DFT results

Crystal  Symmetry  System  Functional  Remark  Result  experiment
rhombohedral potassium hexafluoroarsenate  -  -  GGA-PBE  -  lattice parameter a 7.623 Å; c-axis length 7.394 Å; density 3.053 g/cm3; average nearest-neighbor distance 1.928 Å  a = 7.348, c = 7.274 Å (291 K, diffraction)
CdSeMoO₆  -  ultrathin sheet, +1.5% biaxial strain in its plane  rSCAN  -  conduction band minimum below the vacuum level 5.2 eV  -
cubic perovskite potassium tin iodide  Pm-3m  -  WC  -  cell volume per atom 47 Å3/atom  -
zinc-blende GaP  F-43m  -  PBE0  -  calculated VBM–CBM gap 3.0 eV  band gap = 2.25 eV (zincblende, 300 K)
Sc2InN3  Immm  +4.5% shear strain between [100] and [010]  PET-OMAD-S (machine-learned potential)  -  energy relative to the unstrained structure 9.874 meV/atom; tangential stress 6.053 GPa  -
AuTlSeTe  P3m1  at 2 GPa  GGA-PBE  doubtful  density of states within about 0.2 eV of the Fermi energy 0.314 states/eV per atom  -
RuCoIrSi₆  I4mm  -  PET-OMat-S (machine-learned potential)  -  incompressibility 162 GPa  -
Si₈C₇Ge  Pm  -  GGA-PBE  -  density of states within about 0.4 eV of the Fermi energy 0.073 states/eV per atom  -
ZrWN₂  P-3m1  -  SevenNet-l3i5 (machine-learned potential)  -  shear modulus (VRH average) 108.4 GPa; VRH Young's modulus 292.6 GPa; elastic stiffness constant C11 470.7 GPa; elastic stiffness constant C12 283.1 GPa; elastic stiffness constant C13 220.0 GPa; elastic stiffness constant C33 544.8 GPa  -
CsBiF₆ (cesium hexafluorobismuthate)  R-3  +1% biaxial strain in the (0001) plane  GGA-PBE  -  energy relative to the unstrained structure -0.265 meV/atom; mean in-plane stress (negative in compression) 0.209 GPa  -
Hf₃ZrO₈  Amm2  +2% uniaxial strain along [001]  HSE06@PBE  -  calculated lowest direct band-gap energy E_dir 6.511 eV  -
HfNb₂CN₂  P3m1  -  r²SCAN+rVV10  -  density of states within about 0.2 eV of the Fermi energy 0.392 states/eV per atom  -